DFT results

alpha-cristobalite germanium(IV) oxide (P41212, No. 92) (uniaxial strain ε = +2% along [100]) was studied in GGA-PBEsol, where its atomic volume equals 15 Å3/atom. In experiments on unstrained GeO2 (P42/mnm), the volume is 9.26 Å³/atom (diffraction).
GaY (Cmcm, No. 63) (uniaxial strain ε = +2% along [100]) was studied in r²SCAN, where its atomic volume equals 24 Å3/atom. As measured, unstrained GaY (Cmcm) has a volume of 23.79 Å³/atom (diffraction).
Ga3PtLa (I4mm, No. 107) was studied in GGA-PBEsol, where its atomic volume equals 20 Å3/atom.
Within GGA-PBEsol, 2H delafossite copper(I) gallium oxide (uniaxial strain ε = +2% along [0001]) is found to have an atomic volume of 11 Å3/atom. In the lab, unstrained CuGaO2 (R-3m) shows a volume of 11.32 Å³/atom (diffraction).
Within PET-OMAD-S+D3(BJ) (machine-learned potential), C3H9ISn (P21/m) is found to have an atomic volume of 12 Å3/atom.
K2NiF4-type dicalcium germanate (I4/mmm, No. 139) was studied in r²SCAN, where its atomic volume equals 12 Å3/atom. When Ca2GeO4 (Pnma) is measured, the volume is 14.46 Å³/atom (295 K, diffraction).
Within DFT-LDA, Mg2Fe3In (R-3m) is found to have an atomic volume of 15 Å3/atom.
Within PET-OMAD-S (machine-learned potential), In4PAs3 (Amm2, No. 38) is found to have an atomic volume of 28 Å3/atom.
Within HSE, Ir3Ru2NiBa3As6 (F222, No. 22) is found to have an atomic volume of 21 Å3/atom.
Pb3CdSnTe5 (R3m) (+0.8% biaxial strain in the (0001) plane) was studied in GGA-PBEsol, where its atomic volume equals 32 Å3/atom.
Within r2SCAN+D3(BJ), CS2 (P42/mnm) is found to have an atomic volume of 27 Å3/atom.
Within EAM (force field), Pt7Co3 (C2/m, No. 12) is found to have an atomic volume of 14 Å3/atom.
AlCo5 (P-62m, No. 189) (2 GPa) was studied in GGA-PBEsol, where its atomic volume equals 11 Å3/atom.
LuCsS2 (R-3m, No. 166) was studied in Hartree-Fock, where its atomic volume equals 31 Å3/atom.
Within rev-vdW-DF2, Mo2TaSe6 (Cm, No. 8) (ε_biax = -0.8% in the (001) plane) is found to have an atomic volume of 21 Å3/atom.
CBr4 (tetrabromomethane) (C2/c, No. 15) (8 GPa) was studied in HSE06+D3, where its atomic volume equals 21 Å3/atom.